DFT results

Rb2TaCl3F in Immm / SCAN+rVV10 (remark: doubtful: it includes the strain energy of another functional's geometry) / ΔH_f: -1.7 eV atom⁻¹
HfZr2TaN4 in P3m1 / PET-OMat-S (machine-learned potential) / minimum optical phonon frequency ω_min at the Γ point (imaginary modes negative): 87.37 cm⁻¹
Sc2InAlN4 in C2/m / DFT (PBEsol) (remark: doubtful) / electron band mass: 0.61 m_e
MgAgZn2Se4 in I-42m / DFT (PBEsol) (remark: doubtful: the average over energy may be far from the value at the Fermi level itself, and can even change the other way) / electronic DOS in a window of about ±0.2 eV centered on the Fermi energy: 0.565 states/eV per atom
Tl2Ga2S2TeSe in Pm / hybrid DFT (HSE06) / theoretical minimum direct band gap: 1.383 eV
Mg4IrAuIn2 in P-6m2 / DFT (r2SCAN) / electronic DOS in a window of about ±0.2 eV centered on the Fermi energy: 0.344 states/eV per atom
SrPtSn2Si in I4mm / DFT (PBEsol) / ΔH_f: -0.7 eV atom⁻¹
ordered Ba0.25Sr0.75O in Pm-3m / DFT (r2SCAN) / one-third of the trace of the high-frequency dielectric tensor: 3.621 / direction-averaged n(0): 1.903 / birefringence (n_e − n_o): 0.000
Cs2LaBiTe4 in P2/m / SG4 (remark: doubtful) / electron band mass: 0.27 m_e
TiMo2CN2 in P3m1 / DFT (r2SCAN) (remark: without LO-TO splitting) / ω_max(Γ): 730 cm⁻¹
Ru2RhNi in P2/m / DFT (r2SCAN) / dimensionless electron–phonon coupling λ_el-ph: 0.625 / electron MFP at 300 K: 3.760 nm
Ba2PbSrO4 in P4/mmm / TM (remark: doubtful: the cell and its end members may not have kept one structure) / ΔE_mix vs. Pm-3m Ba3SrO4 and Pm-3m Pb3SrO4: -15.23 meV atom⁻¹
InP in I4/m, at 1 GPa / DFT (PBEsol) / average volume per atom: 21 Å^3/atom; vs measured: InP (F-43m) at ambient pressure: volume = 25.27 Å³/atom (diffraction)
Fe2CoSi in F-43m, on the lattice of Fe2CoGe / BEEF-vdW (remark: without LO-TO splitting) / ω_max(Γ): 289 cm⁻¹
NaLaGeO4 in P4/nmm / hybrid DFT (HSE06) / theoretical energy gap: 3.3 eV
AlB2N3 in P63mc, -1% biaxial strain in the (0001) plane / DD-RSH-CAM / theoretical minimum direct band gap: 7.358 eV
RbCsAg3AuP2 in Cm / TM / ΔH_f: -0.1 eV atom⁻¹
PrOF in P4/nmm / SevenNet-l3i5 (machine-learned potential) / ΔH_f: -3.7 eV atom⁻¹
Ba2YZrO6 in C2/m, +1.2% biaxial strain in the (001) plane / DFT (r2SCAN) / longest Zr–neighbour distance in the first coordination sphere: 2.104 angstrom / out-of-plane strain normal to (001): -1.014 %
CoPdSn4 in P4/mmm / DFT (PBEsol) / C33: 151.3 GPa / C44: 35.92 GPa / Hill-averaged Poisson ratio: 0.329 / longitudinal sound speed in the polycrystalline material: 4.164 km s⁻¹ / speed of sound (shear waves, polycrystal): 2.100 km s⁻¹ / θ_D from elastic constants: 255.7 K
Zr4CoPd in P4/mmm / EAM (force field) (remark: without LO-TO splitting) / ω_max(Γ): 208 cm⁻¹
ordered Zr0.5Ti0.5Si in Pmn21 / LAK / electronic DOS in a window of about ±0.2 eV centered on the Fermi energy: 0.258 states/eV per atom
CdPbSeTe in P3m1, at 3 GPa / rVV10 (remark: without LO-TO splitting) / ω_max(Γ): 169 cm⁻¹
KLiHgS2 in I-4m2 / DFT-LDA / minimum optical phonon frequency ω_min at the Γ point (imaginary modes negative): 73.37 cm⁻¹